First-principles data

hexagonal Ge2Sb2Te5 (P-3m1), P substituting for Te (next to 3 Sb), 20% P by PBE+D2 => calculated occupied-unoccupied gap 0.000 eV
InAl5 (C2/m), (010) surface, 18.2 Å film by MACE-MPA-0 (machine-learned potential) => γ_surf 0.87 J/m2
SrSbBr(100) surface (Fdd2), 6.2 Å film by PBE0@PBE (remark: doubtful: the cells may differ in a second way, such as a distortion that only some of them made, so their differences needn't come from the stated change) => valence band maximum below the vacuum level 4.67 eV
Hg₄ZnS₅(112̄0) surface (R3m), 8.3 Å film by MACE-MPA-0 (machine-learned potential) => γ_surf 0.15 J/m2
Fe₂PtPd(110) surface (Pmmm), 4.3 Å film by DFT-PBE => magnetization M 1.72 μB per atom
ZnTe (F4̄3m) by PBEsol+D3(BJ) => volume per atom 27.8 Å3/atom; vs experiment: volume 28.08 Å³/atom (diffraction)
monoclinic ZrO₂(001) surface (P2₁/c), 5.2 Å film by DFT (LDA) => valence band maximum below the vacuum level 7.49 eV
Ta₂NbCN₂ (Amm2) by MACE-MPA-0 (machine-learned potential) => VRH shear modulus G 92.66 GPa, Young's modulus (Voigt–Reuss–Hill average) 250.7 GPa, Voigt-Reuss-Hill Poisson ratio ν_VRH 0.353, aggregate compressional wave velocity VP 5.868 km s⁻¹, transverse sound velocity vt of the polycrystalline aggregate 2.798 km s⁻¹, Debye characteristic temperature from elastic data 414.2 K
MgZnO₂(112̄0) surface (R3m), 6.5 Å film by DFT-PBE (remark: doubtful: it includes the strain energy of another functional's geometry) => γ_surf 1.18 J/m2
Ga₄AlP₂As₃(100) surface (I4̄m2), 5.9 Å film by DFT-PBE => calculated direct gap Eg,dir 0.703 eV
Y₂Se₃ (R3̄m), 2D sheet, 1 layer by HSE03 => valence band maximum below the vacuum level 7.17 eV
Al₅InP₅As (R3) by PBE+D3(BJ) => me* 0.34 m_0
SnSi₃(112̄0) surface (R3m), 6.1 Å film, hydrogen-capped by DFT-r2SCAN => calculated bandgap energy 1.68 eV
GeSi₃ (P2/m), B(Si) center (next to 1 Ge and 3 Si), 1 in 24 by DFT-r2SCAN => lattice constant a 6.657 Å, unit-cell edge length b 3.849 Å, length of lattice vector c 6.671 Å, mean dopant-site bond length (CN = 4) 2.097 Å, volume change per atom -2.743 %
KFeSe₂ (C2) by DFT-PBEsol => maximum site-projected spin moment 2.625 Bohr magnetons; vs experiment: KFeSe2 (C2/c): ordered moment 3 μB (powder, for Fe, neutron diffraction)
LiCuBi₂O₆ (R32) by DFT-PBE => mass density 7.424 g/cm^3, nearest-neighbor distance averaged over all atoms 1.956 Å, lattice constant a 5.508 Å, length of lattice vector c 14.93 Å, mean interatomic distance between lithium and its 3 nearest neighbouring atoms 1.919 Å, mean interatomic distance between copper and its 3 nearest neighbouring atoms 1.896 Å
GeSi₅N₈ (Pm), C(N) center (site 3 of 8), 1 in 16 by DFT-PBE => net spin magnetization integrated over the cell 1 Bohr magnetons, maximum site-projected spin moment 0.390 Bohr magnetons
Ta4N4SeS3 (I4mm) by DFT-PBEsol => calculated occupied-unoccupied gap 0.000 eV
Li₄GeSiS₆(010) surface (Cm), 17.7 Å film by PBE+D3 => calculated direct gap Eg,dir 2.409 eV
FeB-type LaSi (Pnma), (010) surface, 7.9 Å film by DFT-PBEsol => density of electronic states g(E) within roughly 0.2 eV on either side of the Fermi level 0.764 states/eV per atom
YScInN3 (I4mm), Ti substituting for Sc, 1 in 5 by DFT-PBEsol (remark: doubtful: it includes the strain energy of another functional's geometry) => ΔE_sub 1.05 eV
LiAlSi (P4/nmm) by RPBE+D3 => density of electronic states g(E) within roughly 0.2 eV on either side of the Fermi level 0.163 states/eV per atom
YSc₄N₅(110) surface (I4/m), 10.2 Å film by LAK (remark: doubtful: it includes the strain energy of another functional's geometry) => γ_surf 1.98 J/m2
Hf₃ZrS₄Se₄ (P3m1), 2D sheet, 1 layer by PBE0@PBE => calculated direct gap Eg,dir 2.211 eV
In₃GaSb₄ (P4̄3m) by PBE+D3(BJ) => calculated bandgap energy 0.00 eV
Zr2N2ClBr (R3m) by DFT (LDA) => me* 0.87 m_0
CaLaCu₄Ge₄ (C2/m), neutral Laᵢ center, 30-atom cell by PBE+D3(BJ) => density of electronic states g(E) within roughly 0.4 eV on either side of the Fermi level 0.274 states/eV per atom
hexagonal-diamond Ge(101̄0) surface, 10.4 Å film, hydrogen-capped by DFT-HSE06 => valence band maximum below the vacuum level 4.69 eV
InGaTe2 (R-3m), (11-20) surface, 8.5 Å film by DFT-PBEsol => density of electronic states g(E) within roughly 0.2 eV on either side of the Fermi level 0.373 states/eV per atom
tetragonal LiH₂N, neutral V(Li) center (4-fold site), 32-atom cell by DFT (LDA) => net spin magnetization integrated over the cell 0.998 Bohr magnetons, maximum site-projected spin moment 0.071 Bohr magnetons
HfMoAs₄ (Cm) by PET-MAD-S 1.6 (machine-learned potential) => minimum optical phonon frequency ω_min at the Γ point (imaginary modes negative) 97.22 1/cm
HfTiSi₂(010) surface (Pmc2₁), 5.1 Å film by DFT-PBE => work function φ 4.13 eV